With PW91, we obtain for hafnium zirconium nitride (HfZrN2) in P4/mmm an E_f of -1.79 eV per atom.

Calculations on tin cadmium zinc selenide (SnCd3Zn3Se7) in R3m with PBEsol yield an E_f of -0.51 eV per atom.

Calculations on intermetallic IrAg in P-6m2 with revPBE yield an E_f of 0.38 eV per atom.

Calculations on tungsten molybdenum silicide (W3Mo2Si10) in Fmmm with r2SCAN (remark: doubtful: it includes the strain energy of another functional's geometry) yield an E_f of -0.37 eV per atom.

Calculations on CdN2Si in Cm with LDA (remark: doubtful: it includes the strain energy of another functional's geometry) yield an E_f of -0.40 eV per atom.

Calculations on Pb2ZrTiO6 in Pmm2 with PBE yield an E_f of -2.36 eV per atom.

Calculations on barium strontium titanium oxide (Ba2SrTi3O9) in P-3m1 with PBE yield an E_f of -3.10 eV per atom.

With SevenNet-l3i5+D3(BJ) (machine-learned potential), we obtain for Na2CO3 in C2/m an E_f of -1.82 eV per atom. In the lab, it shows a formation enthalpy of -1131 kJ/mol (298 K).

Calculations on TiSiN2O in Cc with SevenNet-0 (machine-learned potential) yield an E_f of -1.77 eV per atom.

Calculations on vanadium tungsten silicide (VW2Si6) in Fmmm with PBE yield an E_f of -0.37 eV per atom.

With PBE+D3(BJ), we obtain for ReS2Se2V in P-6m2 an E_f of -0.54 eV per atom.

Calculations on dipalladium silicide (Pd2Si) in Fm-3m with r2SCAN yield an E_f of -0.62 eV per atom. In experiments on Pd2Si (P-62m), the formation enthalpy is -240 kJ/mol (298 K).

With PET-MAD-S 1.6+D3(BJ) (machine-learned potential), we obtain for barium lead tin fluoride (Ba2PbSnF8) in P4mm an E_f of -3.39 eV per atom.

Calculations on intermetallic Fe5Co4Pd in P4/mmm with MS2 (remark: doubtful: it includes the strain energy of another functional's geometry) yield an E_f of -0.16 eV per atom.

With MACE-MPA-0 (machine-learned potential), we obtain for C7Si6Sn in R3m an E_f of -0.07 eV per atom.

With PET-OMAD-S (machine-learned potential), we obtain for AsB3PSb in P3m1 an E_f of 0.06 eV per atom.

Calculations on intermetallic Hf6Co7Zn16 in Fm-3m with PBE yield an E_f of -0.16 eV per atom.

Calculations on AlCMo2 MAX phase with PBEsol (remark: doubtful: it includes the strain energy of another functional's geometry) yield an E_f of -0.21 eV per atom.

With PBEsol, we obtain for manganese tin titanium oxide (Mn2SnTiO6) in R3 an E_f of -2.01 eV per atom.

With r2SCAN, we obtain for zinc metasilicate (ZnSiO3) in Pmn2_1 an E_f of -2.29 eV per atom. As measured, ZnSiO3 (phase not stated) has a formation enthalpy of -1262 kJ/mol.

With PBE, we obtain for SnSi7C8 in R3m an E_f of -0.06 eV per atom.

Calculations on indium gallium antimonide (InGa2Sb3) in P3m1 with PBE yield an E_f of -0.13 eV per atom.

With PBEsol, we obtain for Cd3SSe2 in Immm an E_f of -0.50 eV per atom.

With PBEsol, we obtain for KCu4O3 in P4/mmm (remark: doubtful) an E_f of -0.42 eV per atom.

Calculations on FeMnSSe in R3m with PBE (remark: doubtful: it includes the strain energy of another functional's geometry) yield an E_f of -0.19 eV per atom.

Calculations on lutetium orthotantalate (LuTaO4) in P2_1 with AM05 (remark: doubtful: it includes the strain energy of another functional's geometry) yield an E_f of -3.22 eV per atom.

Calculations on CoNi in Fd-3m with BLYP (remark: doubtful: it includes the strain energy of another functional's geometry) yield an E_f of 0.06 eV per atom.

With PBE, we obtain for Cu2NiSn in F-43m an E_f of -0.04 eV per atom. In experiments on Cu2NiSn (alloy, Fm-3m), the formation enthalpy is -56.39 kJ/mol (298 K, tin solution drop calorimetry).

Calculations on Ca2O6SiTi in P4/mmm with SevenNet-l3i5+D3(BJ) (machine-learned potential) yield an E_f of -3.05 eV per atom.

With r2SCAN, we obtain for tin silicide (Sn3Si) in P-4m2 an E_f of 0.11 eV per atom.

With PET-OMAD-S (machine-learned potential), we obtain for a freestanding sheet of BiGeS4Sb an E_f of -0.27 eV per atom.

Calculations on cadmium gallium oxide (Cd3Ga2O6) in R3m with PBEsol yield an E_f of -1.32 eV per atom.